Simulation summary

ordered Ta0.5Nb0.5Pd in Pmma (1 + 1 superlattice) was studied in PET-MAD-S 1.6 (machine-learned potential), where its formation enthalpy equals -0.36 eV/atom.
In2Sc6CN in P4/mmm (1 + 1 superlattice) was studied in mBEEF (remark: doubtful: it includes the strain energy of another functional's geometry), where its formation enthalpy equals -1.01 eV/atom.
Within r²SCAN, KNbO3 in Pm-3m is found to have a mean atomic volume of 12.8 Å³ per atom. Experiment gives KNbO3 (P4mm) a volume of 12.98 Å³/atom (diffraction).
Within v2-sregTM, InCuAgSc in F-43m is found to have a computed band-gap energy of 0.00 eV.
Within OFR2, 2H-tantalum disulfide is found to have a computed band-gap energy of 0.00 eV.
Within HSE06, LaCl2I in P21/m is found to have an electron effective mass m* of 1.09 m0.
Within PBEsol, Y5B in R-3m is found to have a N(E) within ~0.4 eV of EF of 1.390 states/eV per atom.
Within optB88-vdW, Pt3Rb2Se2S2 in Cmmm (2 + 2 superlattice) is found to have a hole eff. mass (directional harmonic avg.) of 0.819 m0.
Within r²SCAN, BiGd4SbO4 in P4/mmm (1 + 1 superlattice) is found to have a net magnetic moment μ of 2.80 μB per atom.
rhombohedral perovskite CuLaO3 was studied in r²SCAN (remark: doubtful: it includes the strain energy of another functional's geometry), where its formation enthalpy equals -2.29 eV/atom.
ordered Ta2Mo0.5W0.5Fe in P4/mmm (2 + 2 superlattice) was studied in PBEsol+DMFT, where its computed band-gap energy equals 0.00 eV.
SnZrSi2O8 in P2/c (2 + 2 superlattice) was studied in r²SCAN, where its hole eff. mass (directional harmonic avg.) equals 2.537 m0 and its 50th-percentile optical transition energy equals 10.34 eV.
Within PBEsol, PbSnTh2S6 in P-1 (2 + 2 superlattice) is found to have a hole eff. mass (directional harmonic avg.) of 0.719 m0.
Within LDA, TaV5 in P-3m1 is found to have a N(E) within ~0.4 eV of EF of 1.607 states/eV per atom.
Sr2CuBi in Fm-3m was studied in r²SCAN, where its formation enthalpy equals -0.55 eV/atom.
WTaAs2 in P21/c (2 + 2 superlattice) was studied in HSE06, where its computed band-gap energy equals 0.00 eV.